Crystal & Space group & System & lab value & Method & Remark & Result \\
\hline
Fe$_3$Sn$_7$ & Im$\bar{3}$m & neutral Sn antisite on the Fe site, supercell size: 40 atoms & - & r²SCAN & - & mean outward shift of the defect site's first shell of neighbours 0.234 Å; largest shift of a host atom 0.307 Å \\
W$_2$Mo & Cmcm & - & - & GGA-PBEsol & - & density of states within about 0.2 eV of the Fermi level 0.506 states/eV per atom \\
A15 Cr$_3$Ir & - & - & - & r2SCAN-L & - & density of states within about 0.4 eV of the Fermi level 1.418 states/eV per atom \\
Fe3Al2 & Fdd2 & (100) surface, 8.6 Å film & - & PBEsol+DMFT & - & theoretical band gap 0.00 eV \\
TiS$_2$I$_2$ & C2/m & - & - & TASK & - & theoretical smallest direct gap 1.290 eV \\
FeGa5 & I4/mcm & Pt substituting for Fe, 1 in 8 & - & r2SCAN+rVV10 & doubtful: it includes the strain energy of another functional's geometry & substitution energy -1.55 eV \\
Hf$_6$Zr$_2$Mn & P$\bar{6}$2m & neutral Hf antisite on the Zr site, 27-atom supercell, referenced to the pure elements & - & r²SCAN & - & formation energy -0.03 eV \\
W$_4$Mo$_4$Cr(010) surface & Fmmm & thickness t = 18.7 Å & - & SG4 & doubtful: it includes the strain energy of another functional's geometry & surface energy 3.68 J/m2 \\
KBiSeTe(11$\bar{2}$0) surface & R3m & thickness t = 8.7 Å & - & GGA-PBEsol & - & surface energy 0.33 J/m2 \\
Ba$_2$Ag$_2$CoO$_2$Se$_2$ & I4/mmm & - & ordered moment 3.97 μB (for Co, 5 K, powder neutron diffraction) & GGA-PBEsol & - & density of states within about 0.4 eV of the Fermi level 0.468 states/eV per atom; spin polarisation near the Fermi level -71.75 %; largest spin moment on one atom 2.054 μB \\
Li$_3$CeSb$_2$(10$\bar{1}$0) surface & P$\bar{3}$m1 & thickness t = 11.8 Å & - & PBEsol+SOC & - & magnetic moment 0.15 μB/atom \\
ordered Hf$_{0.75}$Ti$_{0.25}$Au & Fmm2 & - & - & MACE-MPA-0 (machine-learned potential) & - & bulk modulus 128 GPa \\
FrCrSe$_2$ & R$\bar{3}$m & - & - & HSE06 & - & hole mass (harmonic mean over directions) 0.492 m_e; largest spin moment on one atom 3.258 μB \\
BaCa$_2$MgSi$_2$O$_8$ & P$\bar{3}$ & - & - & HSE06 & - & theoretical widest gap near the Fermi level 6.924 eV; theoretical gap between filled and empty levels 6.924 eV \\
B13C2 & R-3m & O substituting for B (next to 5 B and 1 C), 1 in 52 & - & r²SCAN & - & density of states within about 0.4 eV of the Fermi level 0.125 states/eV per atom \\
Ba$_3$LaS$_4$ & P2/c & - & - & r2SCAN+SOC & - & density of states within about 0.4 eV of the Fermi level 0.301 states/eV per atom \\
LaAuSn(110) surface & F$\bar{4}$3m & thickness t = 12.2 Å & - & r²SCAN & - & work function 3.45 eV \\
full-Heusler Co$_2$FeAl & - & Mn-for-Co substitution, on 1 of 16 sublattice sites & - & r²SCAN & - & substitution energy 0.64 eV \\
ordered Sn$_{0.25}$Ge$_{0.75}$ & P$\bar{1}$ & P-for-Sn substitution (next to 2 Ge and 2 Sn), on 1 of 8 sublattice sites & - & SevenNet-0 (machine-learned potential) & - & substitution energy 0.00 eV \\
VIrCoGa & F$\bar{4}$3m & neutral vanadium vacancy, supercell size: 32 atoms & - & r²SCAN & - & density of states within about 0.4 eV of the Fermi level 0.454 states/eV per atom; spin polarisation near the Fermi level 58.75 %; net spin moment of the cell 11.05 μB; largest spin moment on one atom 1.526 μB \\
YHOSe(100) surface & P2$_1$/m & thickness t = 15.4 Å & - & HSE06 & - & ionization potential 5.71 eV \\
LaPtGe3 & P2/m & (100) surface, 12.7 Å film & - & OFR2 & - & work function 4.03 eV \\
Sc$_2$SbSe(11$\bar{2}$0) surface & P$\bar{6}$m2 & thickness t = 7.9 Å & - & mBEEF & doubtful: it includes the strain energy of another functional's geometry & surface energy 0.86 J/m2 \\
InPd$_2$SbBi & C2/m & - & - & optB88-vdW & - & formation energy -0.26 eV/atom \\
GdAg2 & I4/mmm & (101) surface, 13.7 Å film & - & r²SCAN & - & surface energy 1.25 J/m2 \\
In$_5$N$_2$P$_3$(010) surface & Cm & thickness t = 7.8 Å & - & r²SCAN & - & mean distance to the nearest neighbour 2.239 Å; distance between the film's outermost nuclei 6.825 Å; shortest distance between two atoms 2.076 Å \\
ordered In$_{2.5}$Al$_{0.5}$NAs$_2$ & P3m1 & neutral interstitial H atom, supercell size: 36 atoms & - & r²SCAN & - & density of states within about 0.4 eV of the Fermi level 0.102 states/eV per atom \\
HfCo$_6$Si$_6$(10$\bar{1}$1) surface & P6/mmm & thickness t = 3.7 Å & - & r2SCAN+rVV10 & - & surface energy 2.37 J/m2 \\
Ba$_2$AuSb & Fm$\bar{3}$m & neutral Sb vacancy, supercell size: 32 atoms & - & r²SCAN & doubtful & net spin moment of the cell 0.234 μB; largest spin moment on one atom 0.015 μB \\
YZr$_2$Ga & Cmcm & - & - & GGA-PBEsol & - & volume 22.7 Å³/atom \\
Pt$_3$O$_4$ (platinum(II,IV) oxide) & Pm$\bar{3}$n & - & Pt3O4 (phase not stated): formation enthalpy -39 kcal/mol, or -0.242 eV/atom (298 K) & HSE06 & doubtful: it includes the strain energy of another functional's geometry & formation energy -0.45 eV/atom \\
Zr$_3$GeO & Cmcm & - & - & LDA & - & density of states within about 0.2 eV of the Fermi level 0.412 states/eV per atom \\